| Crystal | Symmetry | Case | Theory | Remark | Electron affinity [eV] | lab value |
|---|---|---|---|---|---|---|
| AlN | F-43m | (110) surface, 6.2 Å film | PBE+D3(BJ) | - | 3.31 | AlN (P63mc): electron affinity = 1.9 eV |
| Si | - | (111) surface plane, hydrogen-terminated film, 9.5 Å thick | TPSS | - | 3.67 | - |
| In₃GaP₄ | Cm | (010) surface plane, 6.1 Å slab | DFT (r2SCAN) | - | 4.59 | - |
| ZnGePAs | R3m | (11-20) surface, 8.0 Å film | DFT (PBEsol) | - | 4.72 | - |
| tetradymite-type Bi₂Te₂Se | R3̄m | two-dimensional crystal, 3 monolayers | PBE+D3 | - | 4.62 | - |
| Y₂ScGaN₄ | R3m | (112̄0) surface plane, 8.2 Å slab | hybrid DFT (HSE06) | - | 1.94 | - |
| AlBN₂ | P3m1 | (112̄0) surface plane, 8.6 Å slab | HSE06@PBE | - | 2.09 | - |
| ZnO | - | (101̄0) surface plane, 5.6 Å slab | PBE+D3(BJ) | - | 4.46 | electron affinity = 4.6 eV ((10-10) face) |
| 4H-SnS₂ | - | two-dimensional crystal, 1-layer | r2SCAN+D3(BJ) | - | 5.12 | SnS2 (P-3m1): electron affinity = 4.16 eV (single crystal, 300 K, slight surface contamination, possible band bending, XPS and IPES) |
| MgSn₃O₄ | I4mm | two-dimensional crystal, 2 monolayers | PBE+D3(BJ) | doubtful | 2.55 | - |
| monoclinic HfO₂ | - | (010) surface plane, 10.4 Å slab | HSE06@PBE | - | 1.59 | HfO2 (phase not stated): electron affinity = 2.7 eV |
| wurtzite CdSe | - | (112̄0) surface plane, 8.6 Å slab | DFT (LDA) | - | 4.59 | CdSe (wurtzite, P63mc): electron affinity = 4.95 eV (300 K) |
| geikielite (MgTiO3) | R-3 | (0001) surface, 18.7 Å film | HSEsol | - | 1.47 | - |
| Ge₂Si | Pmn2₁ | (100) surface plane, hydrogen-terminated film, 7.8 Å thick | hybrid DFT (HSE06) | - | 3.03 | - |
| ZrTiO₄ | P2₁/m | (010) surface plane, 3.8 Å slab | AM05 | - | 3.35 | - |
| chalcopyrite CuGaSe₂ | - | (110) surface plane, 7.9 Å slab | rVV10 | - | 4.21 | CuGaSe2 (I-42d): electron affinity = 4 eV |
| MgZn₃S₄ | P3m1 | (112̄0) surface plane, 3.8 Å slab | HSE06@PBE | - | 2.88 | - |
| Ge | - | (110) surface plane, hydrogen-terminated film, 14.3 Å thick | DFT (r2SCAN) | - | 3.56 | - |
| H₂P₂ZrO₆ | P3̄m1 | two-dimensional crystal, 2 monolayers | DFT (PBEsol) | - | 2.43 | - |
| CoAlO₃ | R3̄ | (0001) surface plane, 8.6 Å slab | DFT (PBEsol) | - | 5.57 | - |
| Sb2Se2Te | - | sheet, under +1.5% of biaxial strain in its plane | HSEsol | doubtful | 4.60 | - |
| Be₂Cd₃S₄Te | I4̄m2 | (100) surface plane, 7.7 Å slab | PBE+D3(BJ) | - | 3.68 | - |
| chalcopyrite CuInSe2 | I-42d | (110) surface, 8.1 Å film | HSEsol | - | 4.23 | CuInSe2 (I-42d): electron affinity = 4.58 eV |
| ZnSe | - | (110) surface plane, 4.0 Å slab | HSE06@PBE | - | 3.06 | electron affinity = 4.12 eV ((110) face, photoemission ionisation energy minus band gap) |